First-principles data

formula & symmetry & case & experimental value & functional & theoretical energy gap [eV] \\
\hline
GaPbIO$_6$ & P312 & - & - & DD-r2SCANH & 4.0 \\
MgAl2Ge2 & P-3m1 & - & - & r2SCAN & 0.0 \\
SrPH & R3m & - & - & B3PW91 & 2.1 \\
InAl$_3$P$_4$ & P3m1 & +2.25% shear strain between [0001] and [1-100] & - & r2SCAN & 1.8 \\
BaCaSiBi & Pmmm & - & - & HSE06 & 0.0 \\
BaCaLa$_2$Ir & P4/mmm & - & - & r2SCAN & 0.0 \\
RhGaBr$_6$ & C2 & - & - & LC-ωPBE & 8.2 \\
AgAlTe$_2$ & Pmn2$_1$ & - & AgAlTe2 (I-42d): band gap 2.3 eV & HSEsol & 0.6 \\
pyrite-type RuS$_2$ & - & at 3 GPa & RuS2 (pyrite, Pa-3) at ambient pressure: band gap 1.3 eV (indirect, approximate, optical absorption) & GLLB-SC & 1.8 \\
InAlP$_2$ & R3m & +2% biaxial strain in the (11-20) plane & In0.5Al0.5P (zincblende random alloy, F-43m): smallest direct gap 2.6 eV (film, low-temperature optical absorption) & GW (G₀W₀@HSE06) & 2.0 \\
LaGa2Al4 & Cmmm & - & - & HSE06 & 0.0 \\
NaLi$_3$Br$_4$ & Pm$\bar{3}$m & - & - & PBEsol & 4.6 \\
ω-Nb & P6/mmm & +3% uniaxial strain along [1-100], other dimensions held & unstrained Nb (phase not stated): band gap 0 eV (a metal, no gap) & HSEsol & 0.0 \\
RbNa$_2$P & Pmmn & - & - & AM05 & 0.2 \\
MgLaScCd & F$\bar{4}$3m & +1% uniaxial strain along [100] & - & r2SCAN+D3(BJ) & 0.0 \\
Ag$_2$Au & I4/mmm & +3% biaxial strain in the (001) plane, other dimensions held & - & HSE06 & 0.0 \\
Mg$_4$CdZnS$_6$ & P2/m & - & - & HISS & 3.0 \\
Tl$_3$BiTe$_4$ & I4/mmm & - & - & r2SCAN & 0.0 \\
wurtzite CdS & P63mc & - & band gap 2.42 eV (hexagonal) & M06 & 2.7 \\
Cd5HgS4Te2 & P3m1 & - & - & LDA & 0.0 \\
2H-AlN & - & -1.5% biaxial strain in the (11-20) plane & unstrained AlN (2H, P63mc): band gap 6.2 eV (direct) & HSE06 & 5.7 \\
Cu$_2$SiS$_3$ & Cmc2$_1$ & -3% biaxial strain in the (001) plane & unstrained Cu2SiS3 (Cc): band gap 2.56 eV (powder) & HSE06 & 2.2 \\
Na$_2$CdSTe & P3m1 & +2.25% shear strain between [1-100] and [0001] & - & LDA & 1.1 \\
Zn$_4$Sb$_2$IBr & I$\bar{4}$ & - & - & PBEsol & 0.9 \\